compound & space group & system & theory & result & measured \\
\hline
tetragonal SrAgGe3 & #107 & - & DFT-r2SCAN & a 4.566 Å; length of lattice vector c 10.52 Å & - \\
La2O3-type uranium sesquinitride & - & - & DFT-PBEsol & a 3.659 Å; length of lattice vector c 5.668 Å; density ρ 13.09 g/cc; average nearest-neighbour interatomic distance 2.275 Å; separation of the closest pair of atoms 2.215 Å & a = 3.69, c = 5.83 Å (hexagonal), density = 12.24 g/cm³ (β, hexagonal, theoretical (full) density) \\
Ca2PtGe3 & P6/mmm & - & DFT-r2SCAN & a 8.456 Å; length of lattice vector c 4.225 Å & a = 8.45, c = 4.23 Å \\
tetragonal ordered LiIn0.5Al0.5Se2 & #121 & Ti substitutional on In (TiIn), substituted fraction x = 1/4 & DFT-r2SCAN & a 5.692 Å; length of lattice vector c 12.01 Å; mean distance between the dopant and its 4 nearest neighbours 2.491 Å; volumetric strain based on volume per atom -0.540 % & - \\
cubic Mn2IrAl & #216 & - & DFT-r2SCAN & a 6.107 Å & - \\
A15 Mo3Al & Pm-3n & Ti substituting for Al, 1 in 8 & DFT-r2SCAN & a 4.956 Å; mean distance between the dopant and its 12 nearest neighbours 2.783 Å; volumetric strain based on volume per atom 0.605 % & - \\
Cu2Sb-type manganese aluminum germanide & #129 & Si substitutional on Ge (SiGe), substituted fraction x = 1/8 & DFT-PBEsol & a 3.838 Å; length of lattice vector c 5.815 Å; mean distance between the dopant and its 9 nearest neighbours 2.551 Å; volumetric strain based on volume per atom -0.745 % & - \\
monoclinic Cu2CoCrO4 & #12 & vanadium substitutional on Cr, substituted fraction x = 1/4 & DFT-HSE06 & a 5.026 Å; unit-cell edge length b 2.912 Å; length of lattice vector c 11.35 Å; mean distance between the dopant and its 6 nearest neighbours 1.990 Å; volumetric strain based on volume per atom 0.359 % & - \\
rhombohedral FeCo2NiSe6 & #146 & Cd substitutional on Co (CdCo) (site 1 of 2), substituted fraction x = 1/6 & DFT-PBEsol & a 6.143 Å; length of lattice vector c 15.40 Å; mean distance between the dopant and its 6 nearest neighbours 2.722 Å; volumetric strain based on volume per atom 4.375 % & - \\
orthorhombic SnS (tin(II) sulfide) & #38 & - & r2SCAN+rVV10 & a 3.916 Å; unit-cell edge length b 9.403 Å; length of lattice vector c 8.355 Å & - \\
o-hafnium dioxide & #29 & F substitutional on O (FO) (4-fold site), substituted fraction x = 1/16 & DFT-r2SCAN & a 5.252 Å; unit-cell edge length b 5.057 Å; length of lattice vector c 5.080 Å; mean distance between the dopant and its 4 nearest neighbours 2.278 Å; volumetric strain based on volume per atom 1.028 % & - \\
rock-salt MgSe & Fm-3m & - & DFT-r2SCAN & a 5.464 Å & a = 5.45 Å (rock-salt, 298 K) \\